Simulation summary

rhombohedral Na6B2AsP3 [R3]; DFT-PBEsol; speed of sound (shear waves, polycrystal) 2.380 km s⁻¹; θ_D^el 280.2 K
orthorhombic ordered MoAs0.5P0.5 [Imm2]; SevenNet-0 (machine-learned potential); isotropic shear modulus μ (Hill approximation) 35.36 GPa; E_VRH 99.00 GPa; Poisson's ratio (Hill) 0.400; longitudinal sound speed in the polycrystalline material 5.224 km s⁻¹; speed of sound (shear waves, polycrystal) 2.133 km s⁻¹; θ_D^el 285.9 K
trigonal TiTaNb [P3m1]; DFT-HSE06; electronic density of states near the Fermi level (within about 0.2 eV) 1.125 states/eV per atom; avg. Fermi velocity v_F 3.403 10⁵ m/s
Li2O [Fm-3m]; HSE06+BSE; binding energy E_bind of the lowest momentum-direct exciton 0.977 eV; E_opt (first bright exciton) 6.148 eV; n_BSE(589 nm) 1.833; vs expt.: refractive index = 1.644 (at 589.3 nm, 293 K)
B11 TiAg [P4/nmm]; EAM (force field); lowest optical phonon frequency at Γ (imaginary shown as negative) 84.42 cm^-1
orthorhombic ScMoN3 [Ama2], +4.5% equibiaxial strain in (100); DFT-PBEsol; E_strain 25.87 meV per atom; average in-plane stress (tensile positive) 5.804 GPa
hexagonal SrPd2Al3 [P6/mmm]; DFT (LDA); calculated bandgap energy 0.0 eV
rhombohedral ordered Sc0.625Al0.375N [R-3m]; DFT-PBEsol; atomic volume 10 Å^3/atom
monoclinic Na2In2TeSe3 [C2]; DFT-PBEsol; hole conductivity effective mass (directional harmonic mean) 0.443 m_0; isotropic shear modulus μ (Hill approximation) 6.27 GPa; E_VRH 17.20 GPa; Poisson's ratio (Hill) 0.371; longitudinal sound speed in the polycrystalline material 2.695 km s⁻¹
orthorhombic Ta6AgAu3 [Amm2]; EAM (force field) (remark: doubtful: it relaxed to a cell whose proportions differ from the given one's by over 8%); speed of sound (shear waves, polycrystal) 1.653 km s⁻¹; θ_D^el 210.7 K
orthorhombic RhPt2Cu [Pmmm], lattice parameters set to CoPt2Cu values; DFT-r2SCAN; calculated bandgap energy 0.0 eV
tetragonal Y2ScInN4 [P4/mmm], -1.5% biaxial strain in (001), no Poisson relaxation; DFT-PBEsol; E_strain 8.709 meV per atom; average in-plane stress (tensile positive) -7.057 GPa
orthorhombic MgNi2Sb [Immm]; DFT-r2SCAN; a-axis length 4.318 angstrom; unit cell dimension b 4.327 angstrom; length of lattice vector c 6.105 angstrom; mass density 7.670 g/cc; mean nearest-neighbour distance 2.644 angstrom; mean interatomic distance between nickel and its 8 nearest neighbouring atoms 2.646 angstrom
orthorhombic BiCuO4 [Cmmm], +0.5% equibiaxial strain in (001); DFT-PBEsol (remark: without LO-TO splitting); ω_max(Γ) 579 cm^-1
tetragonal InGa2Ge [P4/mmm]; DFT-HSE06; calculated bandgap energy 0.0 eV
gudmundite (FeSbS); DFT-HSE06; calculated smallest direct gap 1.655 eV
hexagonal GaB2 [P6/mmm]; PET-MAD-S 1.6 (machine-learned potential); highest Gamma-point phonon wavenumber of the calculated cell 854.9 cm^-1
cubic ScZn4Al [F-43m]; DFT-r2SCAN; lowest optical phonon frequency at Γ (imaginary shown as negative) 77.95 cm^-1
wurtzite gallium monophosphide [P63mc]; DFT (LDA); atomic volume 20 Å^3/atom; vs expt.: GaP (F-43m): volume = 20.24 Å³/atom (diffraction)
monoclinic YScIn2N4 [P2/m]; DFT-PBEsol (remark: without LO-TO splitting); ω_max(Γ) 591 cm^-1
cubic Pd3In [Pm-3m]; DFT-PBEsol (remark: without LO-TO splitting); ω_max(Γ) 205 cm^-1
orthorhombic Ga2BP3 [Imm2]; PET-MAD-S 1.6 (machine-learned potential); θ_D^el 544.6 K
monoclinic BaSrAg2SbAs [C2/m]; PET-MAD-S 1.6+D3(BJ) (machine-learned potential); bulk modulus 49 GPa
tetragonal LaLuNb2O8 [I-4]; DFT (LDA) (remark: doubtful: it includes the strain energy of another functional's geometry); ΔE_mix vs. I41/a LaNbO4 and I41/a LuNbO4 21.32 meV per atom
tetragonal RuIr [P4/nmm]; PBEsol+SOC; electronic density of states near the Fermi level (within about 0.2 eV) 0.907 states/eV per atom; avg. Fermi velocity v_F 6.035 10⁵ m/s
orthorhombic ordered Rb0.75K0.25I [Cmmm], -2% equibiaxial strain in (001); r²SCAN+D3(BJ)-ATM; E_strain 2.760 meV per atom; average in-plane stress (tensile positive) -0.476 GPa
tetragonal Ru5NiAl6 [P4/mmm]; DFT-PBEsol; formation energy from the elements -0.6 eV per atom
trigonal ordered GaSe0.5S0.5 [P3m1]; DFT (LDA); calculated smallest direct gap 1.122 eV
Sr2GeO4 [I4/mmm], +2% biaxial strain in the (001) plane; DFT-r2SCAN; a-axis length 3.912 angstrom; length of lattice vector c 12.19 angstrom; mass density 5.554 g/cc; mean nearest-neighbour distance 2.069 angstrom; smallest first-neighbour distance of germanium 1.874 angstrom; distance from germanium to the furthest atom in its first coordination sphere 1.956 angstrom
trigonal InGa3PSb3 [P3m1], +2% [0001] uniaxial strain; DFT-r2SCAN; atomic volume 29 Å^3/atom
Ba3CaAu [Pm-3m]; vdW-DF-cx; Poisson's ratio (Hill) 0.343; longitudinal sound speed in the polycrystalline material 2.828 km s⁻¹; speed of sound (shear waves, polycrystal) 1.382 km s⁻¹; θ_D^el 126.6 K
wurtzite-derived Zn2SbN3 [Cmc21]; M08-HX; calculated bandgap energy 4.5 eV; vs expt.: Zn2SbN3 (alloy, P63mc): band gap = 1.55 eV (film, 4.25 K, near-band-edge photoluminescence)